Crystal, Symmetry, Case, Theory, Remark, Result, observed
β-Ag2Te, P21/c, -, MACE-MPA-0 (machine-learned potential), -, E_form -0.08 eV/atom, formation enthalpy -37.2 kJ/mol (298 K)
MoWP₂I₂, P6̄m2, P = 6 GPa, PBE+D3(BJ), -, N(E) within ~0.2 eV of E_F 0.485 states/eV per atom, -
Ti3Pb3S2O2, C2, -, LDA, -, N(E) within ~0.2 eV of E_F 0.781 states/eV per atom; maximum site-projected spin moment 0.000 μ_B, -
HgCd₂S₃, I4̄m2, -, SevenNet-0 (machine-learned potential), -, volume per atom 26.6 Å^3/atom, -
TiWS₃Se, P3m1, -, r2SCAN+D3(BJ), doubtful, N(E) within ~0.2 eV of E_F 0.221 states/eV per atom, -
beta-H₂CdO₂, -, -, LDA, -, VRH shear modulus G 27.30 GPa; E_VRH 71.86 GPa; stiffness matrix element C11 130.8 GPa; stiffness matrix element C12 67.81 GPa; stiffness matrix element C13 36.34 GPa, -
TiZrBa₂O₆, Amm2, "+3% equibiaxial strain in (001), other strain components zero", PBEsol, -, electron effective mass m* 1.05 m_0, -
PdMoGe, P4/nmm, -, PBE, without LO-TO splitting, highest optical phonon frequency at Γ 212 cm⁻¹, -
NiPd₂Pr₂Ge₅, Ibam, -, PBE, -, E_form -0.71 eV/atom, -
NbWS₂Se₂, P3m1, -, optB88-vdW, -, volume per atom 20.7 Å^3/atom, -
Sc₂BN₃, P6₃mc, -, PET-OMat-S (machine-learned potential), without LO-TO splitting, highest optical phonon frequency at Γ 1216 cm⁻¹, -
Ge₄ScBi₃Te₁₀, Pm, "(001) biaxial strain, ε = +1.5%", r²SCAN, doubtful, strain energy per atom 3.926 meV/atom, -
TaScBa₂O₆, P4/mmm, -, AM05, -, min. optical phonon freq. at Γ (imag. as negative) -93.09 cm⁻¹, -
In₂Sc₂YN₅, R3̄m, -, HSE06, -, theoretical band gap E_g 2.46 eV, -
SnZnCdO₄, Imma, -, LDA, -, volume per atom 12.5 Å^3/atom, -
ordered SiS₀.₂₅Se₁.₇₅, C2, -, r²SCAN, -, mean bond length between the Si site and its 4 nearest neighbours 2.270 Å, -
ordered In₀.₅Ga₀.₅As, P3m1, "(0001) biaxial strain, ε = -1.5%", PBEsol, -, volume per atom 25.4 Å^3/atom, -
AlMo, R3̄m, -, LAK, -, N(E) within ~0.2 eV of E_F 0.550 states/eV per atom; Fermi-surface average of v_F 6.298 10⁵ m/s, -
ordered Sc₀.₇₅Al₀.₂₅N, Cm, -, optB88-vdW, -, theoretical min. direct gap 1.938 eV, -
ZrSe₂, I4₁/amd, -, rVV10, -, transverse acoustic velocity v_T in polycrystalline form 2.393 km s⁻¹; θ_D from elastic constants 263.1 K, -
TiSrO₃, P4mm, "(001) biaxial strain, ε = +1.6%", HSE06, -, theoretical band gap E_g 3.25 eV, "unstrained TiSrO3 (cubic perovskite, Pm-3m): band gap 3.3 eV (indirect, approximate)"
MgFeMo2O8, C2/m, -, PBE+U, -, magnetic moment 0.33 μ_B/atom, -
rutile NbO₂, P4₂/mnm, P = 4 GPa, PBE, -, volume per atom 12.1 Å^3/atom, NbO2 (I41/a) at ambient pressure: volume 11.71 Å³/atom (diffraction)
ordered In₀.₅Ga₁.₅O₃, Cm, -, PBEsol, -, θ_D from elastic constants 426.8 K, -